Benchmark for trigonal K3NaCr2O8

C44. Experiment gives 15.1 GPa (295 K, ultrasonic pulse-echo). Calculations give 15.9 GPa with DFT-r2SCAN.

Density. In the lab it is 2.767 g/cm³ (hexagonal). Calculations give 2.813 g/cm³ with DFT-PBEsol, 2.644 g/cm³ with DFT-PBE and 2.82 g/cm³ with DFT-r2SCAN.